Calculated properties

Bi₃Sn₃Th₂ (space group R3̄m) (-1.5% uniaxial strain parallel to [0001]) was studied in r2SCAN meta-GGA, where its volume per atom equals 28 A^3/atom.

Within r2SCAN meta-GGA, alpha-Ta₂C is found to have a volume per atom of 14 A^3/atom. As measured, Ta2C (P-3m1) has a volume of 13.77 Å³/atom (293 K, diffraction).

Within PBE+D3(BJ), MoCl (space group R3̄m) is found to have a calculated bandgap of 0.0 eV.

Si5C7 (space group Cm) (+1% biaxial strain in the (010) plane) was studied in DFT-LDA, where its near-Fermi-level density of states (DOS, window half-width ≈ 0.4 eV) equals 0.101 states/eV per atom.

Ca2Ni4Ag3 (space group Cmcm) was studied in GGA-PBE, where its cell length a equals 9.586 Å, its lattice constant b equals 5.208 Å and its c-axis length equals 12.87 Å.

Ge was studied in GGA-PBE, where its modulus of rigidity (Hill average) equals 44.04 GPa, its modulus of elasticity (Hill average) equals 106.2 GPa, its stiffness matrix element C11 equals 104.4 GPa, its stiffness matrix element C12 equals 37.87 GPa, its stiffness matrix element C44 equals 53.13 GPa and its Voigt-Reuss-Hill Poisson ratio ν_VRH equals 0.205. Experimentally, Ge (Fd-3m) has a shear modulus of 56.4 GPa (treated as isotropic solid), a Young's modulus of 133 GPa (polycrystal, 298 K), a C11 of 129 GPa (diamond), a C12 of 47.9 GPa (diamond, single crystal), a C44 of 67.1 GPa (at room temperature, by ultrasonic waves, on a single crystal) and a Poisson's ratio of 0.27 (diamond, 300 K).

Within PET-OMAD-S (machine-learned potential), HfSi₅N₈ (space group Pm) is found to have a formation enthalpy of -1.2 eV per atom.

CsH2PO4 (space group P21/m) (-1.5% uniaxial strain along [001]) was studied in r2SCAN meta-GGA, where its cell length a equals 4.923 Å, its lattice constant b equals 6.326 Å, its c-axis length equals 7.764 Å, its volumetric mass density equals 3.307 g/cm³, its average nearest-neighbor distance equals 1.465 Å and its shortest P nearest-neighbour distance equals 1.503 Å. In the lab, CsH2PO4 (P21/m) shows a = 7.912, b = 6.383, c = 4.882 Å (295 K, on the paper's own axes). In the lab, unstrained CsH2PO4 (P21/m) shows a density of 3.304 g/cm³ (298 K).

La4VAl15 (space group R-3m) was studied in GGA-PBE, where its formation enthalpy equals -0.2 eV per atom.

Within PET-OMat-S+D3(BJ) (machine-learned potential), ordered W₀.₅Mo₀.₅Se₁.₅Te₀.₅ (space group P3m1) (ε = -2.25% along [11̄00], all other strain components zero) (remark: without LO-TO splitting) is found to have a highest optical phonon frequency at Γ of 345 cm^-1.

WMo3S5Se3 (space group Pm) (+1% uniaxial strain along [010]) was studied in PET-OMat-S+D3(BJ) (machine-learned potential), where its volume per atom equals 19 A^3/atom.

NiPtFe₂ (space group P2/m) (+3% uniaxial strain parallel to [010]) was studied in GGA-PBE, where its cell length a equals 4.409 Å, its lattice constant b equals 2.743 Å, its c-axis length equals 4.464 Å, its volumetric mass density equals 11.76 g/cm³, its average nearest-neighbor distance equals 2.596 Å and its shortest Ni nearest-neighbour distance equals 2.596 Å.

Within HSE06 hybrid DFT, TiBaSe₂H₂ (space group Pmm2) is found to have a calculated minimum direct energy gap of 1.186 eV.

Within GGA-PBEsol, Ta₅ZrHf₄Si₆ (space group P3) (biaxial ε∥ = +1.2%, (0001) plane) is found to have a strain component in the direction normal to (0001) of -0.525 %.

GeBr₄ (space group P4̄3m) (biaxial ε∥ = +4.5%, (001) plane) was studied in HSE06@PBE, where its calculated minimum direct energy gap equals 3.751 eV.

Within PBE+rVV10L, ZnCd₅S₃Se₃ (space group P3m1) is found to have a CBM effective mass of 0.09 m_e.

ordered CdSe₀.₇₅Te₀.₂₅ (space group Pmm2) was studied in DFT-LDA, where its elastic Debye temperature θD equals 181.2 K.

rock-salt CaTe (space group Fm-3m) (+2% uniaxial strain along [001], other dimensions held) was studied in PET-MAD-S 1.6 (machine-learned potential), where its lowest zone-center optical phonon frequency (negative if imaginary) equals 133.7 cm^-1.

FeSrCO₂ (space group P4/mmm) was studied in SevenNet-l3i5 (machine-learned potential), where its bulk modulus B0 equals 151 GPa.

ordered Sr₀.₅Ca₀.₅MnBi₂ (space group P4mm) was studied in GGA-PBE (remark: not the ground state), where its spin polarization near the Fermi level equals -26.64 % and its largest atomic spin magnetic moment equals 3.779 μ_B.

dhcp La (space group P63/mmc) (started as P63/mmc) was studied in GGA-PBE, where its volume per atom equals 38 A^3/atom. Measurements on La (P63/mmc) find a volume of 37.42 Å³/atom (diffraction).

Within SCAN, GeSb2SeTe3 (space group Imm2) is found to have a calculated bandgap of 0.0 eV.

Within GGA-PBEsol, Ga5AlN6 (space group P3m1) is found to have a volume per atom of 11 A^3/atom.

MnSn2 (space group I4/mcm) (+1% uniaxial strain along [100]) was studied in GGA-PBE, where its net spin moment equals 0.7 Bohr magnetons per atom.

Within r2SCAN meta-GGA, FeCoSi4 (space group Imma) is found to have a near-Fermi-level density of states (DOS, window half-width ≈ 0.4 eV) of 0.545 states/eV per atom and an energy relative to the R3̄m ordering of 2.158 meV atom⁻¹.

Within GGA-PBEsol, PdNi (space group R3̄m) (cell parameters taken from NiCu) (remark: doubtful) is found to have a free-carrier plasma energy in the c direction of 7.626 eV.

Within HSE06@PBE, ordered In₀.₇₅Ga₀.₁₂₅Al₀.₁₂₅N (space group P3m1) is found to have a calculated bandgap of 1.4 eV.

Within GGA-PBEsol, MnRbCsH₆ (space group F4̄3m) (cell parameters taken from CsKMnH₆) (remark: doubtful) is found to have a lowest zone-center optical phonon frequency (negative if imaginary) of 63.12 cm^-1.

Within GGA-PBE, ordered In₀.₅Sc₀.₅N (space group P3m1) is found to have a modulus of rigidity (Hill average) of 48.19 GPa, a modulus of elasticity (Hill average) of 128.6 GPa, a stiffness matrix element C11 of 211.2 GPa, a stiffness matrix element C12 of 109.5 GPa and a stiffness matrix element C13 of 93.53 GPa.

NiRuSi₂ (space group P2₁) was studied in GGA-PBEsol, where its volume per atom equals 12 A^3/atom.

Within LAK, AlNiCo (space group F4̄3m) (cell parameters taken from CoCuAl) is found to have a net spin moment of 0.8 Bohr magnetons per atom.

Within MACE-MPA-0 (machine-learned potential), SrMn₂SbBi (space group P3m1) is found to have a stiffness matrix element C44 of 21.18 GPa.